Computed values

antiferrodistortive SrTiO3 / MACE-MPA-0 (machine-learned potential) / volume 12.2 Å³/atom; vs measured: volume = 11.84 Å³/atom (diffraction)
ordered Cd0.5Zn0.5Te (space group P3m1), (11-20) surface plane, 4.4 Å film / DFT-PBEsol / EA 3.12 eV
Hf2ZrS6 (space group C2/m), sheet, 1 layer / DFT (LDA) / E_vac − E_VBM 6.53 eV
ordered AlP0.5As0.25Sb0.25 (space group Cm), (010) surface plane, 10.1 Å film / DFT-PBE / surface formation energy 0.64 J m-2
BaSrTi2O6 (space group Amm2), neutral O vacancy (site 2 of 4), 30-atom cell / DFT-PBE (remark: doubtful: the moment doesn't fit the electron count, so bands are partly filled on this k-mesh) / total magnetization of the cell 1.702 μ_B / largest atomic spin magnetic moment 0.239 μ_B
SnSi7C8 (space group F-43m) / DFT (LDA) / average electron effective mass 0.38 m_0
cubic CsI, neutral I vacancy defect, 32-atom cell / DFT-PBE / average displacement of first-nearest-neighbor atoms away from the defect site 0.013 angstrom / largest displacement magnitude among host-lattice atoms 0.034 angstrom
CaSi, (001) film, about 8 Å thick, with Y for the outermost Ca / DFT-PBE / E_vac − E_F 3.26 eV
GeC (space group P3m1), neutral Ge vacancy defect (site 4 of 5), 30-atom cell / DFT (LDA) / largest atomic spin magnetic moment 0.002 μ_B
ZrOsP (space group P-62m) / DFT-r2SCAN / density of electronic states g(E) within roughly 0.4 eV on either side of the Fermi level 0.442 states/eV per atom
Sc2MgO4 (space group Fd-3m) / DFT-PBEsol / volume 11.9 Å³/atom
Hf4N3 (space group R3m), (11-20) surface plane, 8.0 Å film / DFT-r2SCAN / density of electronic states g(E) within roughly 0.2 eV on either side of the Fermi level 0.445 states/eV per atom